First-principles data

DFT (PBEsol) gives CaNi2Si2 [I4/mmm] a volume per atom of 15 Å^3/atom.
PBE+D3(BJ) predicts that CaZn2Sb2 [P-3m1] has a volume per atom of 25 Å^3/atom. In the lab, CaZn2Sb2 (P-3m1) shows a volume of 25.50 Å³/atom (diffraction).
r2SCAN meta-GGA predicts that PtCoO2 [R-3m] (+3% biaxial strain in the (0001) plane) has a volume per atom of 11 Å^3/atom.
PET-OMAD-S (machine-learned potential) gives pyrite-type MgTe2 [Pa-3] a volume per atom of 29 Å^3/atom. As measured, MgTe2 (Pa-3) has a volume of 28.89 Å³/atom (diffraction).
DFT-LDA gives HfSiC2 [P-4m2] (-2% uniaxial strain along [100]) a volume per atom of 13 Å^3/atom.
DFT (PBEsol) gives K4Li4S3Te [I4mm, tetragonal] a volume per atom of 23 Å^3/atom.
DFT (PBEsol) predicts that B2 CuPd [Pm-3m, cubic] has a volume per atom of 13 Å^3/atom. In experiments on it, the volume is 13.34 Å³/atom (diffraction).
r2SCAN meta-GGA gives the scandium gold germanide ScAuGe [F-43m, cubic] a volume per atom of 20 Å^3/atom. In experiments on ScAuGe (P63mc), the volume is 18.34 Å³/atom (diffraction).
DFT (PBEsol) gives chalcopyrite CdSiAs2 [I-42d] a volume per atom of 24 Å^3/atom.
revTPSS predicts that cubic CdTe has a volume per atom of 35 Å^3/atom. As measured, CdTe (F-43m) has a volume of 34.01 Å³/atom (diffraction).
MEAM (force field) gives fcc Ca (pressure: 1.5 GPa) a volume per atom of 41 Å^3/atom. As measured, Ca (Fm-3m) at ambient pressure has a volume of 43.63 Å³/atom (299 K, diffraction).
DFT (PBEsol) gives the indium aluminum nitride InAlN2 [P3m1, trigonal] a volume per atom of 13 Å^3/atom.
r2SCAN meta-GGA predicts that the calcium tin germanide CaSn2Ge2 [P-3m1, trigonal] has a volume per atom of 26 Å^3/atom.
PET-OMAD-S (machine-learned potential) gives Mg4SeTe3 [Cm, monoclinic] a volume per atom of 31 Å^3/atom.
DFT-LDA gives the barium cadmium phosphide BaCd2P2 [P-3m1, trigonal] a volume per atom of 24 Å^3/atom.
PET-MAD-S 1.6 (machine-learned potential) predicts that the hafnium titanium tantalum nitride Hf2TiTaN4 [I-4m2, tetragonal] has a volume per atom of 11 Å^3/atom.